Simulation summary

compound  space group  system  method  remark  result  observed
GaMnSe2Br  #10  -  LDA (VWN)  not the ground state  density of states within about 0.2 eV of the Fermi energy 0.282 states/eV per atom; spin polarization near the Fermi level 18.40 %; maximum atom-resolved spin moment 4.026 μ_B  -
IrRuGeSi  #31  -  PBEsol  -  density of states within about 0.2 eV of the Fermi energy 0.319 states/eV per atom  -
molybdenum phosphide (MoP)  #187  uniaxially strained by +0.8% along [0001]  optB88-vdW  -  computed E_g 0.00 eV  unstrained MoP (P-6m2): band gap 0 eV (a metal, no gap)
tin scandium telluride (SnSc2Te4)  -  two-dimensional (2D) nanosheet  PET-MAD-S 1.6 (machine-learned potential)  -  lowest zone-centre optic mode frequency (negative when imaginary) 35.29 cm⁻¹  -
V2CrTa3C6  C2/m  -  PBEsol  -  a-axis length 9.905 Å; cell length b 3.062 Å; c-axis lattice parameter 8.571 Å; mass per unit volume 10.79 g/cm³; average nearest-neighbor distance 2.118 Å; lattice parameter β (conventional cell) 114.5 degrees  -
MoCrNi2  P4/mmm  +1.2% biaxial strain in the (001) plane  PBE  doubtful  lattice strain Δd/d_0 of the (001) planes -1.292 %  -
Ti2CuAl  Cmmm  +2.4% uniaxial strain along [100]  r²SCAN  -  longest Ti bond length in the first coordination shell 2.868 Å; average lateral strain -0.854 %  -
Ge7Si5  #5  -  optB88-vdW  -  ΔH_f 0.02 eV atom⁻¹  -